Computed values

WC-type molybdenum mononitride (space group P-6m2, hexagonal) by PET-MAD-S 1.6 (machine-learned potential) => isotropic shear modulus μ (Hill approximation) 113.7 GPa, Young's modulus (Voigt–Reuss–Hill average) 297.8 GPa, elastic modulus C<sub>11</sub> 416.8 GPa, elastic modulus C<sub>12</sub> 173.6 GPa, elastic modulus C<sub>13</sub> 166.1 GPa, elastic modulus C<sub>33</sub> 512.0 GPa; vs measured: MoN (P63mc): shear modulus 190 GPa (ultrasonic sound velocities)
orthorhombic Zn<sub>4</sub>Ag<sub>2</sub>AuPt (space group Pmmm, orthorhombic) by PET-OMat-S (machine-learned potential) (remark: doubtful: it relaxed to a cell whose proportions differ from the given one's by over 8%) => isotropic shear modulus μ (Hill approximation) 25.05 GPa, Young's modulus (Voigt–Reuss–Hill average) 69.64 GPa
rhombohedral IrLaPb<sub>2</sub>O<sub>6</sub> (space group R-3, rhombohedral) by MACE-MPA-0 (machine-learned potential) => isotropic shear modulus μ (Hill approximation) 25.49 GPa, Young's modulus (Voigt–Reuss–Hill average) 69.13 GPa, elastic modulus C<sub>11</sub> 109.9 GPa, elastic modulus C<sub>12</sub> 63.45 GPa, elastic modulus C<sub>13</sub> 58.80 GPa, elastic modulus C<sub>33</sub> 140.7 GPa
RuNi2Si6 (space group I4/mmm) by PET-OMat-S (machine-learned potential) => isotropic shear modulus μ (Hill approximation) 36.06 GPa, Young's modulus (Voigt–Reuss–Hill average) 100.4 GPa, elastic modulus C<sub>11</sub> 207.0 GPa, elastic modulus C<sub>12</sub> 110.0 GPa, elastic modulus C<sub>13</sub> 141.2 GPa, elastic modulus C<sub>33</sub> 196.1 GPa
BaCd2PAs (space group P4mm), on the lattice of BaCa2PAs by PBE (remark: doubtful) => isotropic shear modulus μ (Hill approximation) 8.08 GPa, Young's modulus (Voigt–Reuss–Hill average) 19.82 GPa, elastic modulus C<sub>11</sub> 24.93 GPa, elastic modulus C<sub>12</sub> -0.66 GPa, elastic modulus C<sub>13</sub> 9.39 GPa, elastic modulus C<sub>33</sub> 25.53 GPa
hexagonal Ag<sub>3</sub>Ca<sub>3</sub>PSb<sub>2</sub> (space group P-6, hexagonal), fixed Ca<sub>3</sub>Ag<sub>3</sub>PAs<sub>2</sub> cell by PET-OMat-S (machine-learned potential) => isotropic shear modulus μ (Hill approximation) 39.20 GPa, Young's modulus (Voigt–Reuss–Hill average) 102.0 GPa, elastic modulus C<sub>11</sub> 128.2 GPa, elastic modulus C<sub>12</sub> 50.75 GPa, elastic modulus C<sub>13</sub> 70.80 GPa, elastic modulus C<sub>33</sub> 127.8 GPa
diamond-cubic germanium (space group Fd-3m, cubic) by PET-OMat-S (machine-learned potential) => isotropic shear modulus μ (Hill approximation) 41.73 GPa, Young's modulus (Voigt–Reuss–Hill average) 100.1 GPa, elastic modulus C<sub>11</sub> 95.86 GPa, elastic modulus C<sub>12</sub> 35.36 GPa, elastic modulus C<sub>44</sub> 51.76 GPa, polycrystalline Poisson's ratio ν (Hill average) 0.200; vs measured: shear modulus 52 GPa (300 K), Young's modulus 130.3 GPa (298 K, quasi-isotropic), C11 128.53 GPa (single crystal, 293 K, high purity), C12 47.9 GPa (diamond, single crystal), C44 68.3 GPa (diamond, 298 K, ultrasound), Poisson's ratio 0.207 (isotropic average of measured elastic constants)
monoclinic SnTi<sub>5</sub>C<sub>6</sub> (space group C2/m, monoclinic) by SevenNet-0 (machine-learned potential) => isotropic shear modulus μ (Hill approximation) 126.7 GPa, Young's modulus (Voigt–Reuss–Hill average) 322.2 GPa
CrB2 (space group P63/mmc) by MACE-MPA-0 (machine-learned potential) => isotropic shear modulus μ (Hill approximation) 215.1 GPa, Young's modulus (Voigt–Reuss–Hill average) 527.9 GPa, elastic modulus C<sub>11</sub> 597.1 GPa, elastic modulus C<sub>12</sub> 171.6 GPa, elastic modulus C<sub>13</sub> 171.8 GPa, elastic modulus C<sub>33</sub> 682.1 GPa; vs measured: CrB2 (P6/mmm): shear modulus 175 GPa (single crystal, 300 K, rectangular parallelepiped resonance), Young's modulus 540 GPa
hexagonal MoW<sub>3</sub>Te<sub>8</sub> (space group P-6m2, hexagonal) by r2SCAN+rVV10 => isotropic shear modulus μ (Hill approximation) 31.74 GPa, Young's modulus (Voigt–Reuss–Hill average) 75.37 GPa, elastic modulus C<sub>11</sub> 136.7 GPa, elastic modulus C<sub>12</sub> 28.52 GPa, elastic modulus C<sub>13</sub> 11.21 GPa
B1 yttrium nitride by LDA => isotropic shear modulus μ (Hill approximation) 135.6 GPa, Young's modulus (Voigt–Reuss–Hill average) 325.1 GPa, elastic modulus C<sub>11</sub> 368.9 GPa, elastic modulus C<sub>12</sub> 85.40 GPa, elastic modulus C<sub>44</sub> 131.7 GPa, polycrystalline Poisson's ratio ν (Hill average) 0.199
rhombohedral Zr<sub>8</sub>O<sub>13</sub> (space group R-3, rhombohedral) by MACE-MPA-0 (machine-learned potential) => isotropic shear modulus μ (Hill approximation) 28.97 GPa, Young's modulus (Voigt–Reuss–Hill average) 81.66 GPa, elastic modulus C<sub>11</sub> 180.3 GPa, elastic modulus C<sub>12</sub> 125.6 GPa, elastic modulus C<sub>13</sub> 137.5 GPa, elastic modulus C<sub>33</sub> 191.2 GPa
tetragonal Ge<sub>4</sub>C (space group I-4m2, tetragonal) by GFN1-xTB (tight binding) => isotropic shear modulus μ (Hill approximation) 43.85 GPa, Young's modulus (Voigt–Reuss–Hill average) 113.4 GPa, elastic modulus C<sub>11</sub> 163.2 GPa, elastic modulus C<sub>12</sub> 49.99 GPa, elastic modulus C<sub>13</sub> 64.76 GPa, elastic modulus C<sub>33</sub> 136.7 GPa
hexagonal Pd<sub>6</sub>GeSi<sub>2</sub> (space group P-62m, hexagonal) by MACE-MPA-0 (machine-learned potential) => isotropic shear modulus μ (Hill approximation) 42.69 GPa, Young's modulus (Voigt–Reuss–Hill average) 118.0 GPa, elastic modulus C<sub>11</sub> 222.2 GPa, elastic modulus C<sub>12</sub> 154.8 GPa, elastic modulus C<sub>13</sub> 151.6 GPa, elastic modulus C<sub>33</sub> 167.7 GPa
monoclinic PtMnGeSi (space group P2<sub>1</sub>, monoclinic) by PET-OMat-S (machine-learned potential) => isotropic shear modulus μ (Hill approximation) 53.85 GPa, Young's modulus (Voigt–Reuss–Hill average) 141.2 GPa, polycrystalline Poisson's ratio ν (Hill average) 0.311, longitudinal wave speed c<sub>L</sub> in a polycrystal 4.369 km/s, isotropic aggregate V<sub>S</sub> 2.288 km/s, Debye temperature (elastic) 315.0 K
hexagonal diamond silicon by GFN1-xTB (tight binding) => isotropic shear modulus μ (Hill approximation) 44.65 GPa, Young's modulus (Voigt–Reuss–Hill average) 113.5 GPa, energy relative to the R-3 phase -160.0 meV atom⁻¹; vs measured: Si (Fd-3m): shear modulus 68.1 GPa (Voigt average of single-crystal constants), Young's modulus 179 GPa